TASK run on brownmillerite-type dicalcium aluminate, arsenic dopant on an oxygen site (AsO) (site 1 of 3), 10% As doping finished: net spin moment of the cell = 1 μB, largest spin moment on one atom = 0.359 μB
DFT-PBEsol run on Hf2Rh (Fd-3m), neutral Rh vacancy, 24-atom cell finished: density of states within about 0.4 eV of the Fermi level = 0.961 states/eV per atom
DFT-r2SCAN run on L21 PrAu2In (1 1 0), thickness t = 5.0 Å finished: density of states within about 0.2 eV of the Fermi level = 1.075 states/eV per atom, spin polarisation near the Fermi level = 60.41 %, largest spin moment on one atom = 2.242 μB
r2SCAN+rVV10 run on PtZn7 (Fm-3m), neutral carbon in an interstitial position (C_i), cell size N_atoms = 32 finished: density of states within about 0.4 eV of the Fermi level = 0.266 states/eV per atom
DFT-PBEsol run on Ga2B3N5 (Cm), neutral nitrogen vacancy (VN) (site 5 of 5), cell size N_atoms = 30 (remark: doubtful) finished: net spin moment of the cell = 0.500 μB, largest spin moment on one atom = 0.035 μB
optB88-vdW run on Ru4RhAl5, (110)-cut slab, approx. thickness: 9 Å, orientation: {310} (parent cubic basis), substitution: In for outermost Al finished: work function = 4.38 eV
DFT-PBEsol run on Sc3Rh (0 0 1) (Pnma), thickness t = 9.0 Å finished: work function = 2.88 eV
DFT (LDA) run on NbW2MoTe8 (Pmm2), antimony dopant on a tellurium site (SbTe) (next to 1 Nb and 2 W), 1 out of 16 finished: substitution energy = 1.05 eV
DFT-HSE06 run on Pt2NiCuAl6 (0 1 0) (Cm), thickness t = 6.2 Å finished: theoretical band gap = 0.00 eV
DFT-r2SCAN run on YWO4 (Cmmm) finished: density of states within about 0.4 eV of the Fermi level = 0.377 states/eV per atom
DFT-r2SCAN run on In3GaN2As2 (0 1 0) (Cm), thickness t = 7.7 Å finished: mean distance to the nearest neighbour = 2.148 Å, distance between the film's outermost nuclei = 7.109 Å, shortest distance between two atoms = 1.856 Å
DFT-PBEsol run on Mo2RhNi (Pmmm) finished: volume = 13.5 Å³ per atom
DFT-PBEsol run on stannite Cu2ZnSiTe4 (I-42m), vanadium dopant on a zinc site, 1 out of 5 finished: substitution energy = 1.49 eV
DFT (LDA) run on In3N2P (P3m1) finished: density of states within about 0.4 eV of the Fermi level = 0.079 states/eV per atom
DD-r2SCANH run on monoclinic wolframite scandium niobate, iron dopant on a niobium site (FeNb), 1 out of 4 finished: theoretical widest gap near the Fermi level = 2.979 eV, theoretical gap between filled and empty levels = 2.979 eV, net spin moment of the cell = 3 μB, largest spin moment on one atom = 2.745 μB; vs expt.: undoped ScNbO4 (monoclinic wolframite-type, P2/c): band gap = 4.8 eV (powder, UV-vis diffuse reflectance)
DFT-r2SCAN run on In2GaAlSb4 (P-4m2), cadmium dopant on an indium site (CdIn) (site 2 of 3), 1 out of 8 (remark: doubtful) finished: net spin moment of the cell = 0.407 μB, largest spin moment on one atom = 0.047 μB